Computed values

Fe2CoPt2Ir3 (No. 25) was studied in PET-OMat-S (machine-learned potential) (remark: without LO-TO splitting), where its highest Γ-point phonon frequency equals 214 cm⁻¹.

When PbTe (Fm-3m) is measured, the highest zone-centre phonon is 31.69 cm⁻¹ (300 K, zone-centre TO phonon). rock-salt PbTe (Fm-3m) was studied in rev-vdW-DF2 (remark: without LO-TO splitting), where its highest Γ-point phonon frequency equals 32 cm⁻¹.

Within DFT (PBEsol), InGaN2 (No. 156) (-1.5% uniaxial strain along [11-20]) (remark: without LO-TO splitting) is found to have a highest Γ-point phonon frequency of 651 cm⁻¹.

Pd6Ge2Si (P-6) was studied in PET-OMAD-S (machine-learned potential) (remark: without LO-TO splitting), where its highest Γ-point phonon frequency equals 323 cm⁻¹.

Within SevenNet-0 (machine-learned potential), zinc metasilicate (ZnSiO3) (No. 155) (remark: without LO-TO splitting) is found to have a highest Γ-point phonon frequency of 793 cm⁻¹.

In the lab, unstrained Si (diamond, Fd-3m) shows a highest zone-centre phonon of 520.2 cm⁻¹ (single crystal, 298 K, Raman scattering). R8 elemental silicon (No. 148) (-1% biaxial strain in the (0001) plane) was studied in SCC-DFTB (tight binding) (remark: without LO-TO splitting), where its highest Γ-point phonon frequency equals 492 cm⁻¹.

In6P2NAs3 (No. 157) was studied in DFT (PBE) (remark: without LO-TO splitting), where its highest Γ-point phonon frequency equals 452 cm⁻¹.

In2CrO6 (No. 162) (-1.5% uniaxial strain along [0001]) was studied in DFT (PBEsol) (remark: without LO-TO splitting), where its highest Γ-point phonon frequency equals 742 cm⁻¹.

Within DFT (PBEsol), Na2MgGeO4 (No. 25) (remark: without LO-TO splitting) is found to have a highest Γ-point phonon frequency of 621 cm⁻¹.

Within MACE-MPA-0 (machine-learned potential), Pd2RuNiGe2 (No. 187) (remark: without LO-TO splitting) is found to have a highest Γ-point phonon frequency of 222 cm⁻¹.

Sr2CaTa3O9 (Cmmm) was studied in MACE-MPA-0 (machine-learned potential) (remark: without LO-TO splitting), where its highest Γ-point phonon frequency equals 635 cm⁻¹.

Within PET-OMat-S (machine-learned potential), TiIrGe2 (Pmn21) (remark: without LO-TO splitting) is found to have a highest Γ-point phonon frequency of 292 cm⁻¹.

In experiments on PbTiO3 (tetragonal perovskite, P4mm) at ambient pressure, the highest zone-centre phonon is 626.8 cm⁻¹ (ceramic, 300 K, unpolarised Raman). Within PET-OMat-S (machine-learned potential), cubic lead titanium oxide (No. 221) (at 8 GPa) (remark: without LO-TO splitting) is found to have a highest Γ-point phonon frequency of 505 cm⁻¹.

Experimentally, unstrained BeO (bromellite, P63mc) has a highest zone-centre phonon of 1097 cm⁻¹ (Raman). beta-beryllium monoxide (+2% biaxial strain in the (001) plane) was studied in DFT (PBEsol) (remark: without LO-TO splitting), where its highest Γ-point phonon frequency equals 955 cm⁻¹.

PtTe2 (P-3m1) was studied in rev-vdW-DF2 (remark: without LO-TO splitting), where its highest Γ-point phonon frequency equals 164 cm⁻¹.

Within DFT (PBE), rock salt zirconium(III) nitride (remark: without LO-TO splitting) is found to have a highest Γ-point phonon frequency of 477 cm⁻¹.

In the lab, unstrained AlAs (zinc blende, F-43m) shows a highest zone-centre phonon of 363 cm⁻¹ (Raman). aluminium arsenide (AlAs) (-1.5% biaxial strain in the (110) plane) was studied in DFT (PBEsol) (remark: without LO-TO splitting), where its highest Γ-point phonon frequency equals 364 cm⁻¹.

A sheet of TaTe2 was studied in BLYP (remark: without LO-TO splitting), where its highest Γ-point phonon frequency equals 190 cm⁻¹.

Within DFT (PBEsol), rock-salt LaP (Fm-3m) (remark: without LO-TO splitting) is found to have a highest Γ-point phonon frequency of 169 cm⁻¹.

In2GaPSb2 (P3m1) was studied in PW91 (remark: without LO-TO splitting), where its highest Γ-point phonon frequency equals 287 cm⁻¹.

Within DFT (PBE), In2GaAlO6 (No. 187) (+1% biaxial strain in the (0001) plane) (remark: without LO-TO splitting) is found to have a highest Γ-point phonon frequency of 699 cm⁻¹.

Within PBE+D3(BJ), Ge2CO2 (No. 119) (-1.6% biaxial strain in the (001) plane) (remark: without LO-TO splitting) is found to have a highest Γ-point phonon frequency of 800 cm⁻¹.

As measured, HgTe (zinc blende, F-43m) has a highest zone-centre phonon of 116 cm⁻¹ (film, 1.5 K, resonant Raman scattering). Within PET-OMat-S (machine-learned potential), HgTe (F-43m) (on the lattice of CdTe) (remark: without LO-TO splitting) is found to have a highest Γ-point phonon frequency of 104 cm⁻¹.

Within PET-OMAD-S (machine-learned potential), Lu3CuS3Te2 (No. 189) (remark: without LO-TO splitting) is found to have a highest Γ-point phonon frequency of 376 cm⁻¹.